Computed values

- Ti4CoIrNi2Si4 (Pm): r²SCAN volume 13.3 Å³ per atom
- InAu3O2 (Pmma): PBE volume 20.1 Å³ per atom
- Ta2Nb3N5 (C2): PET-OMat-S (machine-learned potential) volume 11.1 Å³ per atom
- Al4As3N (Pm-3m): r²SCAN volume 15.9 Å³ per atom
- Al5BO (C2): r²SCAN volume 17.9 Å³ per atom
- TaW (Imma): PBE volume 17.1 Å³ per atom
- MoFeGa2Ge2 (P-4m2): LDA volume 15.2 Å³ per atom
- BaSeS (Cc): PBE volume 32.2 Å³ per atom
- Co (Fm-3m): PBE volume 11.0 Å³ per atom; vs expt.: volume = 11.13 Å³/atom (291 K, diffraction)
- FeNiB2 (Amm2): PBE volume 8.0 Å³ per atom
- InGaSb2 (P3m1): PET-OMat-S (machine-learned potential) volume 33.4 Å³ per atom
- rock salt tin monotelluride: SevenNet-l3i5 (machine-learned potential) volume 33.0 Å³ per atom; vs expt.: volume = 31.55 Å³/atom (diffraction)
- Pb2ZrTiO6 (lead zirconate titanate 50/50) (Pmm2): PBEsol volume 13.5 Å³ per atom
- ThRhGa (P-62m): PET-MAD-S 1.6 (machine-learned potential) volume 20.3 Å³ per atom
- Ba2SrPbHf4O12 (I4/mmm): PBE volume 14.5 Å³ per atom
- PbGeSSe (Pmn21): PBE volume 25.8 Å³ per atom
- Sn3Si (Imm2): GFN1-xTB (tight binding) volume 30.7 Å³ per atom
- scheelite-type PbWO4 (I41/a): PET-OMAD-S (machine-learned potential) volume 14.8 Å³ per atom; vs expt.: volume = 14.81 Å³/atom (290 K, diffraction)
- α-quartz SiO2 (P3121): Vashishta (force field) volume 12.6 Å³ per atom; vs expt.: volume = 12.62 Å³/atom (diffraction)
- Y3In3Ga2N8 (Cm): LDA volume 12.3 Å³ per atom
- HfWO4 (P21): PBE volume 11.1 Å³ per atom
- InAlSb2 (Pmn21): LDA volume 30.9 Å³ per atom
- B11 ZrAg (P4/nmm): PBEsol volume 19.4 Å³ per atom; vs expt.: volume = 19.85 Å³/atom (diffraction)
- CSi3 (Cm): GFN1-xTB (tight binding) volume 16.2 Å³ per atom